crystal  space group  case  functional  result  experimental value
orthorhombic Nb5In3  Cmmm, no. 65  -  DFT (r2SCAN)  a-axis lattice constant 8.991 Å; lattice constant b 9.000 Å; unit-cell edge length c 3.778 Å; theoretical density 8.790 g/cm³; mean distance to the closest neighbouring atom 2.915 Å  -
tetragonal Ba3Lu2O6  I4/mmm, no. 139  -  DFT (r2SCAN)  a-axis lattice constant 4.296 Å; unit-cell edge length c 21.44 Å; theoretical density 7.201 g/cm³; mean distance to the closest neighbouring atom 2.264 Å  -
trigonal Mo4W5  P-3m1, no. 164  -  DFT (r2SCAN)  a-axis lattice constant 4.474 Å; unit-cell edge length c 8.191 Å; theoretical density 15.24 g/cm³; mean distance to the closest neighbouring atom 2.729 Å; shortest Mo–neighbor distance in the first coordination shell 2.728 Å; longest Mo bond length in the first coordination shell 2.741 Å  -
rhombohedral ordered MoS0.5Se0.5Te  R3m, no. 160  -1.2% (0001) biaxial strain  r2SCAN+rVV10  a-axis lattice constant 3.349 Å; unit-cell edge length c 40.33 Å; theoretical density 7.096 g/cm³; mean distance to the closest neighbouring atom 2.552 Å; shortest Se–neighbor distance in the first coordination shell 2.525 Å; longest Se bond length in the first coordination shell 2.525 Å  -
Ba3SrTa2O9  P63/m  -  DFT (r2SCAN)  a-axis lattice constant 6.084 Å; unit-cell edge length c 15.46 Å; theoretical density 6.737 g/cm³; mean distance to the closest neighbouring atom 2.142 Å; mean Ba–neighbor distance (6 nearest neighbors) 2.809 Å  a = 6.078, c = 15.336 Å (diffraction)
monoclinic ScGaAu2O6  P2/m, no. 10  -  DFT (r2SCAN)  a-axis lattice constant 6.307 Å; lattice constant b 3.067 Å; unit-cell edge length c 6.463 Å; theoretical density 8.244 g/cm³; mean distance to the closest neighbouring atom 1.985 Å; angle between the a and c axes of the conventional cell 103.1 degrees  -
tetragonal zinc aluminum selenide  P-42m, no. 111  -  DFT (r2SCAN)  a-axis lattice constant 5.450 Å; unit-cell edge length c 5.638 Å; theoretical density 4.316 g/cm³; mean distance to the closest neighbouring atom 2.417 Å; shortest Zn–neighbor distance in the first coordination shell 2.459 Å; longest Zn bond length in the first coordination shell 2.459 Å  ZnAl2Se4 (I-4): density 4.37 g/cm³ (direct experimental density, not x-ray)
GeSiC  Imm2  +3% uniaxial strain along [100]  DFT (r2SCAN)  a-axis lattice constant 3.494 Å; lattice constant b 3.424 Å; unit-cell edge length c 14.54 Å; theoretical density 4.303 g/cm³; mean distance to the closest neighbouring atom 2.069 Å; shortest C–neighbor distance in the first coordination shell 2.013 Å  -
trigonal TiVInC  P-3m1, no. 164  -  DFT (r2SCAN)  a-axis lattice constant 3.077 Å; unit-cell edge length c 13.78 Å; theoretical density 6.631 g/cm³; mean distance to the closest neighbouring atom 2.287 Å  -
monoclinic ZrW2S5Se  Cm, no. 8  1.5 GPa  r2SCAN+rVV10  a-axis lattice constant 13.25 Å; lattice constant b 3.323 Å; unit-cell edge length c 8.451 Å; theoretical density 6.590 g/cm³; mean distance to the closest neighbouring atom 2.450 Å; shortest Zr–neighbor distance in the first coordination shell 2.459 Å  -
Pb2SiGe3  P3m1  -  DFT (r2SCAN)  a-axis lattice constant 4.280 Å; unit-cell edge length c 10.64 Å; theoretical density 6.496 g/cm³; mean distance to the closest neighbouring atom 2.589 Å; mean Ge–neighbor distance (4 nearest neighbors) 2.619 Å  -
orthorhombic WRuCoNi  Pmmm, no. 47  +2% (001) biaxial strain  DFT (r2SCAN)  a-axis lattice constant 3.709 Å; lattice constant b 3.755 Å; unit-cell edge length c 3.659 Å; theoretical density 13.12 g/cm³; mean distance to the closest neighbouring atom 2.605 Å; shortest Ni–neighbor distance in the first coordination shell 2.605 Å  -
orthorhombic RuCoAl  Cmcm, no. 63  -0.8% (001) biaxial strain  DFT (r2SCAN)  a-axis lattice constant 4.183 Å; lattice constant b 8.629 Å; unit-cell edge length c 4.244 Å; theoretical density 8.109 g/cm³; mean distance to the closest neighbouring atom 2.475 Å; shortest Co–neighbor distance in the first coordination shell 2.465 Å  -
tetragonal Sc2MnAgC  P4/mmm, no. 123  ε_[001] = +1.5%, uniaxial  DFT (r2SCAN)  a-axis lattice constant 4.558 Å; unit-cell edge length c 3.954 Å; theoretical density 5.351 g/cm³; mean distance to the closest neighbouring atom 2.306 Å; shortest Mn–neighbor distance in the first coordination shell 1.977 Å; longest Mn bond length in the first coordination shell 1.977 Å  -
monoclinic cadmium orthostannate  C2/m, no. 12  -  hybrid DFT (HSE06)  a-axis lattice constant 11.25 Å; lattice constant b 3.283 Å; unit-cell edge length c 5.685 Å; theoretical density 7.085 g/cm³; mean distance to the closest neighbouring atom 2.079 Å; angle between the a and c axes of the conventional cell 114.5 degrees  -
triclinic NaAgCdSiS2Se2  P1, no. 1  -  DFT (r2SCAN)  a-axis lattice constant 5.597 Å; lattice constant b 5.675 Å; unit-cell edge length c 7.207 Å; theoretical density 4.155 g/cm³; mean distance to the closest neighbouring atom 2.346 Å  -
tetragonal MgCu4P2  P4_2/mnm, no. 136  -0.8% (001) biaxial strain  DFT (r2SCAN)  a-axis lattice constant 7.061 Å; unit-cell edge length c 3.775 Å; theoretical density 6.008 g/cm³; mean distance to the closest neighbouring atom 2.335 Å; shortest Mg–neighbor distance in the first coordination shell 2.705 Å; longest Mg bond length in the first coordination shell 3.221 Å  -
InGa2AlN2As2  Pm  at 4 GPa  DFT (r2SCAN)  a-axis lattice constant 6.311 Å; lattice constant b 3.521 Å; unit-cell edge length c 6.322 Å; theoretical density 5.705 g/cm³; mean distance to the closest neighbouring atom 2.108 Å; shortest As–neighbor distance in the first coordination shell 2.321 Å  -
orthorhombic ordered Hf0.5Zr0.5O2  Pmn2_1, no. 31  -  DFT (r2SCAN)  a-axis lattice constant 3.325 Å; lattice constant b 5.549 Å; unit-cell edge length c 6.471 Å; theoretical density 9.284 g/cm³; mean distance to the closest neighbouring atom 2.137 Å  -
trigonal Zn3Se2Te  P3m1, no. 156  -  DFT (r2SCAN)  a-axis lattice constant 4.117 Å; unit-cell edge length c 10.07 Å; theoretical density 5.410 g/cm³; mean distance to the closest neighbouring atom 2.481 Å  -
hexagonal magnesium dichloride  P6_3mc, no. 186  -  r2SCAN+D3(BJ)  a-axis lattice constant 3.608 Å; unit-cell edge length c 11.60 Å; theoretical density 2.418 g/cm³; mean distance to the closest neighbouring atom 2.490 Å  MgCl2 (R-3m): density 2.3 g/cm³ (298 K)
trigonal PtPd2  P-3m1, no. 164  +1% (0001) biaxial strain  DFT (r2SCAN)  a-axis lattice constant 2.789 Å; unit-cell edge length c 6.745 Å; theoretical density 14.91 g/cm³; mean distance to the closest neighbouring atom 2.756 Å; shortest Pd–neighbor distance in the first coordination shell 2.746 Å; longest Pd bond length in the first coordination shell 2.789 Å  -
monoclinic GeSi3C3Sn  Cm, no. 8  -0.5% (010) biaxial strain  DFT (r2SCAN)  a-axis lattice constant 6.755 Å; lattice constant b 6.886 Å; unit-cell edge length c 5.739 Å; theoretical density 4.707 g/cm³; mean distance to the closest neighbouring atom 1.995 Å; shortest Ge–neighbor distance in the first coordination shell 2.245 Å  -
trigonal KNaTeBr6  P312, no. 149  -  DFT (r2SCAN)  a-axis lattice constant 7.363 Å; unit-cell edge length c 7.017 Å; theoretical density 3.373 g/cm³; mean distance to the closest neighbouring atom 2.816 Å; mean Br–neighbor distance (3 nearest neighbors) 2.992 Å  -